DFT results

rock-salt rubidium iodide
functional: HSEsol
calculated E_gap: 4.79 eV
measured: band gap = 6.37 eV

orthoferrite SmFeO3 (Pnma)
functional: revPBE
volume: 12.1 Å³ per atom
measured: volume = 11.63 Å³/atom (diffraction)

BaPd(IO3)4 (No. 1)
functional: PBEsol
ΔE_f: -0.77 eV per atom

cubic perovskite barium zirconate
functional: PBE
calculated E_gap: 3.17 eV
measured: band gap = 5.0 eV (perovskite, powder, optical spectroscopy)

ErBiW2O9 (No. 62)
functional: B3LYP
ΔE_f: -2.51 eV per atom

pyrochlore yttrium dititanate
functional: r2SCANh
remark: without LO-TO splitting
highest-frequency Γ mode without LO–TO splitting: 800 cm^-1

La3Te4 (I-43d)
functional: optB86b-vdW
volume: 31.7 Å³ per atom
measured: volume = 31.88 Å³/atom (diffraction)

brownmillerite dicalcium ferrite
functional: PET-OMATPES (a learned potential that was trained on r2SCAN), at its own relaxed structure and not DFT's
ΔE_f: -2.35 eV per atom
measured: formation enthalpy = -2130.1 kJ/mol (298 K)